Simulation summary

Calculations on monoclinic BaGe$_{3}$Te$_{4}$ in Pm, No. 6 with r²SCAN yield a cell volume per atom of 32.6 Å³/atom.
Calculations on LaBi in P4/mmm with HSE yield a cell volume per atom of 32.1 Å³/atom.
Calculations on Hf4Mo in Fmmm with r²SCAN yield a cell volume per atom of 20.7 Å³/atom.
With HSE06+D3, we obtain for triclinic C$_{4}$H$_{6}$N$_{2}$S$_{4}$ in P-1, No. 2 (P = 1 GPa) a cell volume per atom of 12.4 Å³/atom.
With GGA-PBEsol, we obtain for monoclinic Ni$_{8}$IrTa$_{2}$ in C2/m, No. 12 ((001) plane strained biaxially by +0.75%) a cell volume per atom of 12.0 Å³/atom.
Calculations on orthorhombic NiCrY$_{2}$Ge$_{4}$ in Amm2, No. 38 with r²SCAN (remark: not the ground state) yield a cell volume per atom of 18.7 Å³/atom.
With SevenNet-l3i5 (machine-learned potential), we obtain for monoclinic Nb$_{12}$O$_{29}$ ((100) plane strained biaxially by +0.8%) a cell volume per atom of 14.8 Å³/atom. In experiments on unstrained Nb12O29 (C2/m), the volume is 13.96 Å³/atom (diffraction).
With SG4, we obtain for hexagonal TlY$_{2}$CsS$_{4}$ in P-6m2, No. 187 a cell volume per atom of 26.4 Å³/atom.
Calculations on monoclinic TiHfSiGe in P2$_{1}$/m, No. 11 with PET-OMat-S (machine-learned potential) yield a cell volume per atom of 16.7 Å³/atom.
With r²SCAN+D3(BJ), we obtain for trigonal Sb$_{4}$TeSe$_{3}$Cl$_{4}$ in P3m1, No. 156 a cell volume per atom of 29.4 Å³/atom.
Calculations on tetragonal ZnPt$_{3}$V$_{2}$ in P4/mmm, No. 123 ((110) plane strained biaxially by +1.6%) with r²SCAN yield a cell volume per atom of 14.3 Å³/atom.
With r²SCAN+rVV10, we obtain for orthorhombic stannous oxide in Pmn2$_{1}$, No. 31 a cell volume per atom of 18.9 Å³/atom. When SnO (P4/nmm) is measured, the volume is 18.13 Å³/atom (296 K, diffraction).